Calculated properties

With r2SCAN, we obtain for an In dopant on an Ir site (In_Ir) in calcium iridate (space group No. 63) (1/6 substitution) a ΔE_sub of -1.50 eV. Calculations on MnP-type platinum monosilicide with HSE06 (remark: doubtful: it includes the strain energy of another functional's geometry) yield an E_form of -0.80 eV atom⁻¹. Experiment gives PtSi (Pnma) a formation enthalpy of -120 kJ/mol (298.15 K). With r2SCAN, we obtain for Au substituting for Cd (site 2 of 3) in MgCd7O8 (space group P3m1) (1 in 21) a ΔE_sub of 3.41 eV. With MACE-MPA-0 (machine-learned potential), we obtain for a neutral vacant Rb site (Va_Rb) in rubidium potassium copper arsenide (RbK₂Cu₃As₂) (space group No. 166) (32-atom host supercell, chemical potentials taken from the elemental phases) a formation enthalpy of 0.66 eV.